Simulation summary

| compound | symmetry | experiment | functional | calculated band gap [eV] |
|---|---|---|---|---|
| Cs₂OsP₂ | Ibam | - | r2SCAN+rVV10 | 0.0 |
| CsNaTiBr₆ | P312 | - | DFT-HSE06 | 3.0 |
| CaMg₂N₂ | P-3m1 | band gap 3.25 eV (powder, optical reflectance) | GW (G₀W₀@r2SCAN) | 3.8 |
| C2H7BaO8P | P21/c | - | DFT-HSE06 | 6.8 |
| Rb3PaU2Te6 | C2/m | - | DFT-HSE06 | 0.0 |
| BaGdAuTe₃ | Cmcm | - | DFT-HSE06 | 1.1 |
| Sb2O3 | Pccn | optical gap 3.3 eV (orthorhombic) | DFT-HSE06 | 3.2 |
| Sc3InSe | P21/m | - | DFT-r2SCAN | 0.0 |
| Pd₆AuAs | C2/m | - | DFT-r2SCAN | 0.0 |
| MnFe6Co | R-3m | - | DFT-r2SCAN | 0.0 |
| K₂MoOS₃ | Pnma | - | DFT-HSE06 | 2.5 |
| FeCoGaSi | F-43m | - | DFT-HSE06 | 0.0 |
| LaRh₂SnP | P4/nmm | - | DFT-r2SCAN | 0.0 |
| Ba2Au6SiBi | R-3m | - | DFT-r2SCAN | 0.0 |
| Li₂AgLaBr₆ | R3 | - | DFT-HSE06 | 4.6 |
| CaMnCoAs₂ | Cm | - | DFT-HSE06 | 0.0 |
| Ba₃PdAu | C2/m | - | DFT-r2SCAN | 0.0 |
| Ag₂Sc₂TiS₆ | P-31m | - | DFT-r2SCAN | 0.7 |
| Hg₂Zn₂OF₆ | Fd-3m | - | DFT-HSE06 | 2.6 |
| Na3MnCr2S6 | C2/m | - | DFT-r2SCAN | 0.1 |
| La₆Co₂Cu | Immm | - | DFT-r2SCAN | 0.0 |
| Ca2FePtO6 | C2/m | - | DFT-HSE06 | 0.4 |
| CsAuBrCl₂ | I4/mmm | - | DFT-HSE06 | 1.1 |
| CaGe₂S₄ | Pnma | - | DFT-HSE06 | 2.2 |
| Rb₂NaNbOF₅ | I4mm | - | DFT-HSE06 | 3.2 |
| Ca₈BiSb₅ | I-4 | - | DFT-HSE06 | 0.0 |
| CaZnCl₄ | I4₁/a | - | DFT-HSE06 | 6.0 |
| Na5LiNi2(CO3)2(PO4)2 | Pm | - | DFT-HSE06 | 5.4 |
| K3IrCl7 | Cm | - | DFT-HSE06 | 1.3 |
| ZrN₂I₄ | P-1 | - | DFT-HSE06 | 1.1 |
| Rb3Ag2ZnF9 | P-3m1 | - | DFT-HSE06 | 0.4 |
| La₄PdSn₃ | Pmm2 | - | DFT-HSE06 | 0.0 |